Cs2AgNbS4 (space group Fddd) | PBEsol | mean atomic volume 31.4 Å3/atom; vs measured: volume 32.21 Å³/atom (diffraction)
HfScNbB6 (space group P-6m2) | PBEsol | mean atomic volume 9.4 Å3/atom
CaPdO3 (space group P6322) | LDA | mean atomic volume 13.0 Å3/atom
B11 TiAg (space group P4/nmm) | r2SCAN | mean atomic volume 17.1 Å3/atom; vs measured: TiAg (P4/mmm): volume 17.17 Å³/atom (diffraction)
SrLa2S2F4 (space group I4/mmm) | SevenNet-l3i5 (machine-learned potential) | mean atomic volume 18.3 Å3/atom
Ag<sub>3</sub>CuAl<sub>3</sub> (space group I4mm) | r2SCAN+rVV10 | mean atomic volume 15.3 Å3/atom
RaCd<sub>2</sub>As<sub>2</sub> (space group P-3m1) | HSE06 | mean atomic volume 28.8 Å3/atom
Ta<sub>2</sub>MoGa<sub>2</sub> (space group P4/mbm) | PET-OMAD-S (machine-learned potential) | mean atomic volume 15.7 Å3/atom
ordered Hf<sub>0.25</sub>Zr<sub>0.25</sub>Ti<sub>0.5</sub>FeIrGa (space group I-42m) | r2SCAN | mean atomic volume 13.9 Å3/atom
ordered Ga<sub>0.5</sub>Al<sub>0.5</sub>As<sub>0.25</sub>Sb<sub>0.75</sub> (space group Cm) | PBEsol | mean atomic volume 27.5 Å3/atom
Cu<sub>3</sub>In (space group Immm) | r2SCAN | mean atomic volume 13.8 Å3/atom
Au2CuZrTe4 (space group Fmm2) | HSE06 | mean atomic volume 30.5 Å3/atom
FrZnI<sub>3</sub> (space group Cmc2<sub>1</sub>) | PET-MAD-S 1.6 (machine-learned potential) (remark: doubtful: it relaxed to a cell whose proportions differ from the given one's by over 8%) | mean atomic volume 44.8 Å3/atom
SrMo4W2S8 (space group P-1) | r2SCAN (remark: doubtful: the cells may differ in a second way, such as a distortion that only some of them made, so their differences needn't come from the stated change) | mean atomic volume 19.4 Å3/atom
Hf2CN4 (space group P-3m1) | optB88-vdW | mean atomic volume 12.3 Å3/atom
SrGeTeO<sub>6</sub> (space group P312) | r2SCAN | mean atomic volume 13.5 Å3/atom; vs measured: volume 13.34 Å³/atom (diffraction)
Cu2InSn (space group Pmmn) | PBEsol | mean atomic volume 18.1 Å3/atom
CoIrGe<sub>2</sub> (space group P2<sub>1</sub>) | PBEsol | mean atomic volume 13.4 Å3/atom
Ag<sub>3</sub>Sb (space group P6<sub>3</sub>/mmc) | r2SCAN+rVV10 | mean atomic volume 19.1 Å3/atom; vs measured: Ag3Sb (Pmm2): volume 18.69 Å³/atom (diffraction)
GeAs<sub>2</sub>Te<sub>4</sub> (space group Cm) | r2SCAN+rVV10 | mean atomic volume 28.0 Å3/atom
Ni2Co3RuSi4 (space group P2/m) | MACE-MPA-0 (machine-learned potential) | mean atomic volume 12.3 Å3/atom
manganese aluminum germanide (space group I4mm) | r2SCAN | mean atomic volume 12.8 Å3/atom; vs measured: MnAlGe (P4/nmm): volume 15.15 Å³/atom (diffraction)
CaMnReO<sub>8</sub> (space group Cm) | r2SCAN+rVV10 | mean atomic volume 14.7 Å3/atom
AcLaS<sub>4</sub> (space group Cm) | PBEsol | mean atomic volume 26.0 Å3/atom
Sc<sub>2</sub>ZrAl<sub>6</sub> (space group P6/mmm) | PBEsol | mean atomic volume 17.8 Å3/atom
SrMgCl<sub>4</sub> (space group Cmmm) | PBEsol | mean atomic volume 26.8 Å3/atom
In2Se5 (space group Cc) | r2SCAN+D3(BJ) | mean atomic volume 27.8 Å3/atom
Fe<sub>2</sub>Co<sub>2</sub>Al (space group R-3m) | PBEsol | mean atomic volume 11.1 Å3/atom
La<sub>2</sub>Zn<sub>2</sub>CdGa<sub>2</sub> (space group C2/m) | HSE06 | mean atomic volume 22.9 Å3/atom
phi-AgIn2 (space group I4/mcm) | r2SCAN | mean atomic volume 22.4 Å3/atom; vs measured: volume 22.17 Å³/atom (diffraction)
KIrSe<sub>2</sub> (space group R-3m) | PBEsol | mean atomic volume 22.4 Å3/atom
Ca<sub>3</sub>MgO<sub>12</sub> (space group C2) | r2SCAN | mean atomic volume 11.4 Å3/atom